tetragonal HgNiYSi2 [I-4m2]; PBEsol; volume per atom 17 Å³/atom
Ag2InGaSe2Te2 [C2], +3% biaxial strain in the (001) plane; TASK; calculated E_gap 1.0 eV
tetragonal Al3CoPt2 [P4/mmm]; LDA; density of states within about 0.2 eV of the Fermi energy 0.551 states/eV per atom
anatase-type TaNO; LDA; calculated E_gap 1.5 eV [experiment: TaNO (P21/c): band gap 2.5 eV (approximate value)]
orthorhombic Rh3AsP [I212121]; WC (remark: doubtful: it includes the strain energy of another functional's geometry); E_form -0.5 eV per atom
orthorhombic ordered Ba0.5Sr0.25Ca0.25 [Cmmm]; LDA; volume per atom 48 Å³/atom
rhombohedral Al5N2PAs2 [R3m], 2 GPa; N12; volume per atom 16 Å³/atom
stannite-type CZTSe; PBEsol; elastic modulus C44 35.04 GPa; Poisson's ratio (Hill) 0.332; longitudinal sound velocity vl (polycrystalline) 4.163 km s⁻¹; polycrystalline shear wave velocity 2.088 km s⁻¹; θD from the mean sound velocity 246.2 K
tetragonal Co2NbTaSi2 [P-4m2]; M06-SX; volume per atom 14 Å³/atom
monoclinic Ti4CN2O [P2/m]; PBEsol; bulk resistivity at room temperature 17 μΩ·cm
B2 LuZn [Pm-3m]; rev-vdW-DF2; compression modulus 70 GPa
orthorhombic germanium [Pbam]; GFN1-xTB (tight binding); volume per atom 25 Å³/atom [experiment: Ge (Fd-3m): volume 22.63 Å³/atom (298 K, diffraction)]